Calculated properties

1. NaCdP [P4/nmm, #129]: HSE calculated energy gap 1.0 eV
2. ZnSiN2 [P3m1], -0.75% uniaxial strain along [11-20]: DD-PBE0 calculated energy gap 2.1 eV
3. alpha-MoB2 [P6/mmm]: HSE calculated energy gap 0.0 eV; vs experimental value: band gap = 0 eV (hexagonal, metallic, no gap)
4. CdZn$_{2}$S$_{2}$Se [C222, #21], +1.5% equibiaxial strain in (001), other strain components zero: HSE calculated energy gap 1.7 eV
5. Sr$_{3}$GeO [Imma, #74]: OFR2 calculated energy gap 0.4 eV
6. Zr$_{5}$Ru$_{3}$ [P4/mmm, #123], -2.25% [110] uniaxial strain, lateral dimensions fixed: HSE calculated energy gap 0.0 eV
7. Co$_{3}$NiSi$_{8}$ [Pm$\bar{3}$m, #221], +4.5% isotropic strain within the (110) plane: HSE calculated energy gap 0.0 eV
8. SrAl$_{2}$C$_{2}$ [P$\bar{3}$m1, #164]: HSE calculated energy gap 1.1 eV
9. HfZn3Ga3 [R-3m]: HSE calculated energy gap 0.0 eV
10. skippenite (Bi2Se2Te) [R-3m], +2.4% shear strain between [1-100] and [11-20]: HSE06+D3(BJ) calculated energy gap 1.0 eV; vs experimental value: unstrained Bi2Se2Te (alloy, R-3m): band gap = 0.25 eV (ARPES at 10-80 K)
11. ordered SnPtS$_{3}$Te$_{0.5}$Se$_{0.5}$ [Cm, #8]: RS-DDH calculated energy gap 1.2 eV
12. Mo2Ru3Al [P4/mmm]: optB88-vdW calculated energy gap 0.0 eV
13. InGaSSe$_{2}$ [Cc, #9], -0.5% isotropic strain within the (010) plane: HSE calculated energy gap 2.1 eV
14. SrAgSeCl [P4/nmm]: SCAN0 calculated energy gap 3.0 eV
15. Sr$_{4}$MgAg [P4/mmm, #123], at the lattice parameters of Ca$_{4}$MgAg: r²SCAN calculated energy gap 0.0 eV
16. Cu$_{2}$Si [Immm, #71]: HSE calculated energy gap 0.0 eV